First-principles data

CaLu2HfSe6 (Cmcm)
functional: r2SCAN
magnetic moment: 0.0 μB per atom

GaAlS3 (P321), (0001) facet
functional: r²SCAN+rVV10
ionization energy: 5.5 eV

TaOI2 (Pmmn)
functional: HSE06
volume: 30 Å³ per atom
observed: TaOI2 (C2/m): volume 26.61 Å³/atom (293 K, diffraction)

Zr8O3N2 (C2/m), (310) facet
functional: r2SCAN
work function: 3.1 eV

WBSe3 (P-3m1)
functional: rev-vdW-DF2
volume: 19 Å³ per atom

CsBaCaH3S (P4/nmm)
functional: HSEsol
volume: 23 Å³ per atom

Tb2Se3 (Fddd)
functional: r2SCAN
formation energy: -2.2 eV per atom

CeZrC2 (R-3m)
functional: r2SCAN
density: 6.99 g/cm³
energy above competing phases: 124 meV/atom
cohesive energy: 6.76 eV/atom
states at Fermi level: 0.16 per eV per atom